Simulation summary

r2SCAN predicts that Lu2Ir3Si5 (Ibam) has a modulus of rigidity of 65 GPa and a Young's modulus of elasticity of 174 GPa. HSE06 gives orthorhombic magnesium germanium nitride a calculated smallest direct band-gap energy E$_g$,dir of 4.14 eV. In the lab, MgGeN2 (Pna21) shows a band gap of 4.28 eV (film, optical transmittance). r2SCAN gives monoclinic EuGd$_2$BeO$_5$ (P2$_1$/c) a calculated density of 8.51 g/cm^3, a formation energy ΔE$_{cp}$ relative to the most competing phases of -19 meV per atom and an E$_{coh}$ per atom of 6.56 eV atom⁻¹. HSE06 gives trigonal Ba$_3$Zn$_3$(TeO$_6$)(PO$_4$)$_2$ (P321) an average volume per atom of 14 Å³/atom. Experimentally, Ba3Zn3(TeO6)(PO4)2 (P321) has a volume of 14.28 Å³/atom (293 K, diffraction).